Computed values

compound, space group, system, theory, remark, result, lab value
BeZn2Te3, Cmc21, -, PBEsol, -, average volume per atom 25.8 A^3/atom, -
MnVSe4, "P2/m, #10", -, HISS, -, net magnetization 0.70 Bohr magnetons per atom, -
high-pressure clinoenstatite (magnesium metasilicate), -, "biaxial ε∥ = -1.5%, (001) plane", PBEsol, without LO-TO splitting, maximum zone-center phonon frequency (no LO-TO splitting) 1061 1/cm, "unstrained MgSiO3 (R-3): highest zone-centre phonon = 802 cm⁻¹ (powder, 293 K, Raman spectroscopy)"
TiFe2Co2Au, "Imm2, #44", "biaxial ε∥ = -1%, (001) plane", r²SCAN, doubtful, average volume per atom 12.9 A^3/atom, -
CsNa2BiBr6, "R3, #146", "biaxial ε∥ = -2.4%, (0001) plane", PBEsol, without LO-TO splitting, maximum zone-center phonon frequency (no LO-TO splitting) 176 1/cm, -
LaGeN2F, "Cmcm, #63", "uniaxially strained by -2.4% along [100], zero transverse strain", HSE06, without LO-TO splitting, maximum zone-center phonon frequency (no LO-TO splitting) 998 1/cm, -
AgTlSe, "Pnma, #62", "biaxial ε∥ = -2.4%, (010) plane", SCAN, -, calculated lowest direct bandgap 0.766 eV, -
Zr3PtGa5, "P-62m, #189", -, PET-OMat-S (machine-learned potential), -, lowest q = 0 optical phonon frequency ν_opt (minus sign if imaginary) 83.65 1/cm, -
Cd2Pb2STe3, "P3m1, #156", in the unit cell of Cd2Hg2STe3, vdW-DF3-opt1, -, calculated band gap 0.47 eV, -
BeZn2SeTe2, "P3m1, #156", -, PBEsol, -, calculated band gap 0.83 eV, -
Sn4GeS5, "R-3m, #166", -, PBEsol, -, compression modulus 63 GPa, -
Hf2SnSe6, "P-3m1, #164", -, HSE06+D3, -, lowest q = 0 optical phonon frequency ν_opt (minus sign if imaginary) 13.90 1/cm, -
MoZr3Nb2N6, "P-6m2, #187", -, SCAN+rVV10, -, mean density of states in a window of roughly ±0.4 eV centred on EF 0.421 states/eV per atom, -
Al4PAsSb2, Amm2, -, r2SCANh, -, calculated band gap 1.45 eV, -
BaMgAu2Al2, "P-3m1, #164", -, MACE-MPA-0 (machine-learned potential), -, lowest q = 0 optical phonon frequency ν_opt (minus sign if imaginary) 53.62 1/cm, -
CdSbP, "C2, #5", uniaxially strained by +1.5% along [100], HSE06, -, "calculated lowest direct bandgap 1.374 eV; strain-induced change in total energy 1.100 meV per atom; uniaxial stress (+ tensile, − compressive) 0.871 GPa", -